Task: estimate the DFT-r2SCAN result for Ta₄ReWMnCr in Pmm2 (superlattice with a 1 + 1 repeat) (remark: doubtful: the cells may differ in a second way, such as a distortion that only some of them made, so their differences needn't come from the stated change).
Answer: mean distance from Mn to its 8 nearest neighbours 2.686 Å and mean distance from Cr to its 8 nearest neighbours 2.702 Å

Task: estimate the DFT-PBEsol result for BaSrNi2S6 in P-6m2 (1 + 1 superlattice).
Answer: energy of formation -1.0 eV/atom

Q: What does DFT-r2SCAN give for Ba₂PtCuBi₂ in P-6m2?
A: The density of states within about 0.4 eV of the Fermi level is 0.466 states/eV per atom.

Q: What does mTASK give for Ni₂Pd₂GeSi in P4mm (superlattice with a 1 + 1 repeat)?
A: The theoretical band gap is 0.0 eV.

Q: What does DFT-r2SCAN give for Sc₄InGaS₂ in P-3m1 (superlattice with a 2 + 2 repeat)?
A: The density is 4.397 g/cm³, the mean distance to the nearest neighbour is 2.664 Å, the lattice constant a is 3.569 Å, the lattice constant c is 29.33 Å, the mean distance from In to its 6 nearest neighbours is 3.081 Å and the mean distance from Ga to its 6 nearest neighbours is 2.873 Å.

Q: What does WC give for TiFeIrGa in F-43m?
A: The density of states within about 0.4 eV of the Fermi level is 0.346 states/eV per atom.

Q: What does OFR2 give for 3R-TaS2 in R3m?
A: The density of states within about 0.4 eV of the Fermi level is 0.633 states/eV per atom.

Task: estimate the AM05 result for CaSb₂O₄ in C2/m (remark: doubtful: it includes the strain energy of another functional's geometry).
Answer: energy of formation -1.8 eV/atom

Task: estimate the DFT-r2SCAN result for K₂Au₄AsP in Pc (superlattice with a 2 + 2 repeat).
Answer: mean electron mass 0.29 m_e

Task: estimate the DFT-r2SCAN result for Cu₆TiIn in P2₁/m (superlattice with a 2 + 2 repeat).
Answer: energy of formation 0.0 eV/atom

Q: What does MS2 give for RhAl₂Cu₂ in P4/m (superlattice with a 1 + 1 repeat) (remark: doubtful: it includes the strain energy of another functional's geometry)?
A: The energy of formation is -0.4 eV/atom.

Q: What does WC give for IrGe in P6₃/mmc?
A: The energy of formation is -0.3 eV/atom.
Experimentally, IrGe (Pnma) has a formation enthalpy of -66.2 kJ/mol (by direct synthesis calorimetry).

Task: estimate the PET-OMat-S (machine-learned potential) result for Ba4Cu3Ag3 in P21/m (2 + 2 superlattice).
Answer: energy of formation -0.1 eV/atom

Task: estimate the SevenNet-l3i5 (machine-learned potential) result for ZrSnS2Te2 in Cc (remark: doubtful: it relaxed to a cell whose proportions differ from the given one's by over 8%).
Answer: volume 32 Å³/atom

Task: estimate the DFT-PBEsol result for CoNiAlSi2 in P2/m (1 + 1 superlattice).
Answer: energy of formation -0.6 eV/atom

Q: What does DFT-PBEsol give for AgCu₂ in Cmcm?
A: The volume is 13 Å³/atom.

Q: What does DFT-r2SCAN give for Ca₂Ir₂In in Immm?
A: The volume is 22 Å³/atom.

Q: What does r2SCAN+D3(BJ) give for Sr₂VO₃ in P-3m1 (remark: not the ground state)?
A: The net moment is 0.5 μB/atom.

Task: estimate the DFT-PBEsol result for rutile GeO₂.
Answer: shear modulus (Hill average) 133.4 GPa, Young's modulus (Hill average) 335.4 GPa, elastic constant C11 296.0 GPa, elastic constant C13 166.9 GPa, elastic constant C33 533.4 GPa and elastic constant C44 142.2 GPa
As measured, it has a shear modulus of 150 GPa (tetragonal, isotropic average), a Young's modulus of 378 GPa (tetragonal), a C11 of 337.2 GPa (single crystal, ultrasonics), a C13 of 187.4 GPa (rutile structure, 298 K), a C33 of 599.4 GPa (rutile structure, 298 K) and a C44 of 161.5 GPa (rutile structure, 298 K).

Q: What does DFT-r2SCAN give for ScCu2Ga3 in P6/mmm?
A: The theoretical band gap is 0.0 eV.

Q: What does DFT-PBEsol give for Al₂SeS in Cmmm (superlattice with a 1 + 1 repeat)?
A: The energy of formation is -0.6 eV/atom.

Task: estimate the DFT-PBEsol result for K₂Na₂PoTe in P4/nmm (superlattice with a 2 + 2 repeat).
Answer: bulk modulus 17 GPa

Task: estimate the PET-OMat-S (machine-learned potential) result for Fe₂CoPt in P-6m2.
Answer: volume 13 Å³/atom

Task: estimate the OFR2 result for Mo₄Rh₂CoNi in Pmm2 (superlattice with a 1 + 1 repeat) (remark: doubtful: the average over energy may be far from the value at the Fermi level itself, and can even change the other way).
Answer: density of states within about 0.4 eV of the Fermi level 0.801 states/eV per atom